Simulation summary

When C₃HITe₃ (space group P2₁/c, monoclinic) (at a pressure of 4 GPa) is calculated with mBEEF, the theoretical band gap Eg is 0.65 eV.
We ran r2SCAN on Sc2Ga4AlInO12 (space group C2) and found that its unit cell dimension a is 9.660 angstrom, its b-axis length is 9.052 angstrom, its unit-cell edge length c is 5.308 angstrom, its crystal density is 5.092 g/cm3, its average nearest-neighbour interatomic distance is 1.882 angstrom and its lattice angle β of the conventional cell is 99.17 °.
We ran PBEsol on the Ti-Zn-Ga compound Ti₂ZnGa (space group P4/mmm, tetragonal) (+3.6% isotropic strain within the (001) plane) and found that its atomic volume is 15.3 Å3/atom.
When the Co-Ni-Ag-In compound Co₃Ni₂AgIn₂ (space group R3m, rhombohedral) is calculated with PBEsol, the atomic volume is 13.5 Å3/atom.
When Zn₃PbSSe₃ (space group Pmm2, orthorhombic) is calculated with TASK, the theoretical direct gap Eg,dir is 2.657 eV.
When Sr₆SbP₅ (space group P31m, trigonal) is calculated with PBEsol (remark: doubtful: the gap is so narrow that the bands may be inverted), the electron effective mass m* is 0.27 m₀.
We ran MS-PBEl on RbK₂AsF₆ (space group Fm3̄m, cubic) and found that its atomic volume is 21.1 Å3/atom.
We ran PET-OMat-S (machine-learned potential) on the Gd-Co-Zn compound Gd₃Co₂Zn (space group P4/mmm, tetragonal) and found that its atomic volume is 20.9 Å3/atom.
We ran HSE12s on ordered Mg₀.₅Cd₀.₅Se (space group P4/mmm, tetragonal) and found that its theoretical direct gap Eg,dir is 1.521 eV.
When the Pu-In compound PuIn₂ (space group Fd3̄m, cubic) is calculated with HISS, the theoretical band gap Eg is 0.00 eV.
When the Ta-Cu-Al compound TaCu₃Al₂ (space group P6₃/mmc, hexagonal) is calculated with AM05, the density of states within about 0.4 eV of the Fermi energy is 0.350 states/eV per atom.
When ScPt6Ga (space group P4/mmm) is calculated with HSE06, the atomic volume is 15.3 Å3/atom.
When the Sc-Ta-Co compound Sc₃TaCo₄ (space group P4/mmm, tetragonal) (-2% isotropic strain within the (001) plane) is calculated with r2SCAN, the atomic volume is 14.6 Å3/atom.
When CoNi3Cu3 (space group I4mm) is calculated with MACE-MPA-0 (machine-learned potential), the bulk modulus is 169 GPa.
When MnGe₂F₆ (space group P1̄, triclinic) is calculated with HSE06, the net magnetic moment μ is 0.56 μB/atom.
When zirconium niobium carbide (Zr₂Nb₂C₃) (space group C2/m, monoclinic) is calculated with r²SCAN+rVV10, the ΔEf is -0.89 eV per atom.
When La₂NOCl (space group P3m1, trigonal) is calculated with SG4, the bulk modulus is 71 GPa.
When Sr3MoO6 (space group C2/m) (at 5 GPa) is calculated with r2SCAN, the strong-absorption onset (α = 10 μm⁻¹) is 3.245 eV, the reflectance R at λ = 589 nm is 16.21 %, the optical constant n at 589 nm is 2.348, the 589 nm extinction coefficient is 0.000, the optical constant n at 193 nm is 1.915 and the 193 nm extinction coefficient is 0.091.
When Mn₂GeSe₄ (space group I4̄2m, tetragonal) (-2.4% uniaxial deformation along [001]) is calculated with r2SCAN (remark: doubtful: it relaxed to a cell whose proportions differ from the given one's by over 8%), the atomic volume is 26.4 Å3/atom. In the lab, unstrained Mn2GeSe4 (Pnma) shows a volume of 23.35 Å³/atom (diffraction).
We ran RS-DDH on YbLaH₂O₄ (space group Pm, monoclinic) (-1.6% isotropic strain within the (100) plane) (remark: 4f levels left out) and found that its theoretical direct gap Eg,dir is 6.362 eV and its median of the optical transition energies is 12.48 eV.
When K2LiScBr6 (space group I4/m) (-0.75% biaxial strain in the (001) plane) is calculated with r2SCAN, the atomic volume is 29.3 Å3/atom.
When Nb2VMo (space group P4/mmm) is calculated with PBEsol, the unit cell dimension a is 3.162 angstrom, the unit-cell edge length c is 6.317 angstrom, the crystal density is 8.748 g/cm3 and the average nearest-neighbour interatomic distance is 2.734 angstrom.
We ran r²SCAN0 on Ba3CaPb2O8 (space group P-3m1) and found that its theoretical direct gap Eg,dir is 4.412 eV.
We ran r2SCAN on C₅OsSe₅ (space group C2/c, monoclinic) and found that its theoretical band gap Eg is 1.18 eV.